Calculated properties

Task: estimate the r2SCAN meta-GGA result for NbCoAl₂ (space group P4/mmm) (NM calculation).
Answer: density of states within about 0.4 eV of the Fermi energy 0.745 states/eV per atom

Task: estimate the GFN1-xTB (tight binding) result for zinc-blende SiGe (remark: without LO-TO splitting).
Answer: ω_max(Γ) 332 cm-1
When Si0.5Ge0.5 (diamond-type random alloy, Fd-3m) is measured, the highest zone-centre phonon is 490 cm⁻¹ (film, 300 K, Raman scattering).